DFT results

TaRu2Cu in Fm-3m, cubic, on the lattice of TaRu2Al
functional: LDA
theoretical energy gap: 0.00 eV

La4S4TeSe in C2/m
functional: PBEsol
θD from the mean sound velocity: 185.5 K

BiGaO3 in Cm
functional: HSE06
a-axis lattice constant: 5.265 Å
unit-cell edge length b: 5.232 Å
unit-cell parameter c: 4.789 Å
density: 8.239 g/cc
average nearest-neighbour interatomic distance: 1.946 Å
mean Ga–neighbor distance (5 nearest neighbors): 1.940 Å

InSb3P2As2 in Cm, on the lattice of InGa3P2As2
functional: r2SCAN
electronic density of states near the Fermi level (within about 0.2 eV): 0.315 states/eV per atom

TaNi6Zn in P-6m2, hexagonal
functional: HSE06
electronic density of states near the Fermi level (within about 0.2 eV): 0.230 states/eV per atom

WGeSi in I4mm
functional: PBEsol
elastic constant C13: 101.5 GPa
elastic constant C33: 453.8 GPa
elastic constant C44: 176.4 GPa
Poisson's ratio from the Hill-averaged bulk and shear moduli: 0.187
vL (polycrystal): 6.237 km/s
vt (polycrystal): 3.870 km/s

CaCu2Si in R-3m, rhombohedral
functional: PBEsol
bulk modulus B0: 74 GPa

Mg2CdTeO6 in R3, rhombohedral
functional: SevenNet-l3i5+D3(BJ) (machine-learned potential)
bulk modulus B0: 132 GPa

PdNiBr6 in R-3, rhombohedral
functional: PBEsol+SOC
remark: not the ground state
magnetization M: 0.23 μB per atom

ordered Sc0.25Al0.75N in Amm2, orthorhombic, +1% biaxial strain in the (010) plane
functional: G0W0+BSE
refractive index at 589 nm including excitonic effects: 2.337

HgMn3S2Te2 in R3m, rhombohedral, on the lattice of HgZn3S2Te2
functional: HSE06
remark: doubtful
theoretical energy gap: 0.64 eV

AuC2N3 in Cmcm, orthorhombic, -1.2% biaxial strain in the (001) plane
functional: rVV10
strain energy Es: 0.522 meV atom⁻¹
half-trace of the in-plane stress tensor (compression negative): -0.512 GPa

Zr2Al3Ge in Pmm2, orthorhombic
functional: N12
electronic density of states near the Fermi level (within about 0.2 eV): 0.412 states/eV per atom

ordered GeS0.2Se0.4Te0.4 in R3m, rhombohedral
functional: PBEsol
remark: without LO-TO splitting
highest-frequency Γ mode without LO–TO splitting: 226 cm-1

CaZnC2N4 in R-3m, rhombohedral, 1 + 1 superlattice
functional: r2SCAN
V/N: 12.5 Å^3/atom

ZnO in F-43m, cubic, +4.5% uniaxial strain along [001]
functional: HSE12s
theoretical smallest direct gap: 2.742 eV
experiment: unstrained ZnO (zinc blende, F-43m): band gap = 3.27 eV

SrSnS2 in R-3m, rhombohedral, on the lattice of SrPbS2
functional: HSE06
theoretical energy gap: 1.95 eV

CSi3 in Pmmn, orthorhombic
functional: PBEsol
V/N: 14.8 Å^3/atom

VOCl2Br in C2/m, on the lattice of TaOCl2Br
functional: DD-RSH-CAM
theoretical energy gap: 2.28 eV

RbLi2As in Fm-3m, cubic
functional: LDA
formation energy from the elements: -0.51 eV/atom

NbW4Mo in Amm2
functional: PET-OMAD-S (machine-learned potential)
V/N: 15.9 Å^3/atom

TiRh3 in Pm-3m, cubic
functional: PET-OMAD-S (machine-learned potential)
V/N: 13.7 Å^3/atom
experiment: volume = 13.96 Å³/atom (diffraction)

ordered Sn0.125Ge0.125Si0.75 in R3, rhombohedral
functional: r2SCAN
V/N: 20.1 Å^3/atom

TaTiZnGa in I-4m2, tetragonal
functional: PBEsol
electronic density of states near the Fermi level (within about 0.2 eV): 0.566 states/eV per atom
avg. Fermi velocity vF: 4.250 10⁵ m/s
Hill shear modulus: 70.33 GPa
modulus of elasticity (Hill average): 182.8 GPa
elastic constant C11: 201.7 GPa
elastic constant C12: 132.6 GPa

Fe3GaAl2 in P4/mmm, tetragonal, -3.6% biaxial strain in the (001) plane
functional: PBEsol+SOC
magnetization M: 0.35 μB per atom

NbS2 in P63/mmc, hexagonal
functional: HSE06+D3(BJ)
lowest optical phonon frequency at Γ (imaginary shown as negative): 33.93 cm-1

CaAuSb in Amm2, orthorhombic
functional: r2SCAN
electronic density of states near the Fermi level (within about 0.4 eV): 0.264 states/eV per atom
highest phonon frequency at q = 0 for the cell used in the calculation: 188.5 cm-1

MgCd2Zn2O5 in Imm2
functional: r2SCAN
V/N: 13.4 Å^3/atom

Ba3CuAg2O6 in C2/m, monoclinic
functional: HSE06
theoretical energy gap: 0.00 eV

TiW2Sn in Ama2, orthorhombic
functional: vdW-DF3-opt1
electronic density of states near the Fermi level (within about 0.2 eV): 0.445 states/eV per atom

In2TeS4 in C2/m, monoclinic
functional: vdW-DF2
V/N: 30.0 Å^3/atom

ordered Mg0.8Cd0.2Te in R3m, rhombohedral
functional: PBEsol
V/N: 33.6 Å^3/atom